According to r²SCAN, Cu₅LuS₄ in Pmn2₁, No. 31 has a theoretical band gap E_g of 0.18 eV.
According to r²SCAN, Au₂GdLuSi₂ in P6̄m2, No. 187 has a mass per unit volume of 10.89 g/cm^3, an energy relative to competing phases of -5 meV atom⁻¹, an E_coh of 4.94 eV/atom and an electronic DOS g(E_F) of 0.27 per eV per atom.
At the r²SCAN level, LuMg₂ in Fd3̄m, No. 227 shows a formation energy per atom of -0.04 eV/atom.
According to r²SCAN+rVV10, Bi₂Br₂O₄Pb in I4/mmm, No. 139 has a theoretical band gap E_g of 0.36 eV.
According to r²SCAN+rVV10, ordered Cd₀.₅Zn₀.₅S in I4̄2d, No. 122 has a mass per unit volume of 4.57 g/cm^3, an energy relative to competing phases of 7 meV atom⁻¹ and an E_coh of 3.16 eV/atom.
At the r²SCAN level, Fe₃NiTi₂ in P6₃/mmc, No. 194 shows an average volume per atom of 13.0 A^3/atom.
According to r²SCAN+U, CoGdO₄Sr in I4mm, No. 107 has an average volume per atom of 12.1 A^3/atom.
Experimentally, Sc2Co3Si (P63/mmc) has a volume of 13.96 Å³/atom (diffraction). According to r²SCAN, Sc2Co3Si in P63/mmc (no spin) has an average volume per atom of 13.3 A^3/atom.
At the PBE level, TaCoB in P-62m (no spin) shows a mass per unit volume of 12.67 g/cm^3, an E_coh of 7.07 eV/atom and an electronic DOS g(E_F) of 1.06 per eV per atom.
At the HSE06 level, Mo₂Re₂S₈Zn in Imm2, No. 44 shows a theoretical smallest valence-to-conduction band separation at the same k-point of 2.05 eV.
In experiments on MoN (hexagonal), the density is 9.18 g/cm³ (theoretical (full) density). At the r²SCAN level, MoN in P6̄m2, No. 187 shows a mass per unit volume of 9.08 g/cm^3, an E_coh of 5.64 eV/atom and an electronic DOS g(E_F) of 0.49 per eV per atom.
According to DD-RSH-CAM with spin-orbit coupling, AlCsS₄Si in I4̄, No. 82 has a theoretical band gap E_g of 6.13 eV.
At the HSE06 level, LiCaBO3 in P-1 shows a theoretical smallest valence-to-conduction band separation at the same k-point of 6.59 eV.
At the r²SCAN level, SrAg4Sb2 in R-3m shows a theoretical band gap E_g of 0.00 eV.
At the r²SCAN level, CoLaNiP₂ in I4̄m2, No. 119 shows a shear modulus of elasticity of 64 GPa and an elastic modulus (E) of 163 GPa.
At the r²SCAN+rVV10 level, NaOH·2H2O in P-1 shows a formation energy per atom of -1.22 eV/atom.
According to r²SCAN, phenacite-type Ge₃N₄ has an ε_elec from r2SCAN of 4.77.
According to r²SCAN, PdSnTi in P6₃/mmc, No. 194 has an electronic DOS g(E_F) of 0.57 per eV per atom.
At the PBE level, C₃Ca₂Na₂O₉ in Amm2, No. 38 shows a formation energy per atom of -2.08 eV/atom.
At the r²SCAN level, Fe₃GaMn₆ in I4₁md, No. 109 shows a total magnetic moment per atom of 1.43 μB per atom.
At the r²SCAN level, LiRuSe₂ in Cm, No. 8 (non-spin-polarized) shows an average volume per atom of 19.5 A^3/atom.
At the r²SCAN level, C₃MoTa₂ in P3̄m1, No. 164 shows a C-p PDOS at E_F of 0.073 per eV per atom of any kind.
At the r²SCAN+rVV10 level, FeNiS in Cmcm, No. 63 shows a mass per unit volume of 5.39 g/cm^3, an E_coh of 4.60 eV/atom and an electronic DOS g(E_F) of 0.419 per eV per atom.
As measured, O12Sc2W3 (Pbcn) has a volume of 18.16 Å³/atom (300 K, diffraction). According to r²SCAN, O₁₂Sc₂W₃ in R32, No. 155 has an average volume per atom of 18.7 A^3/atom.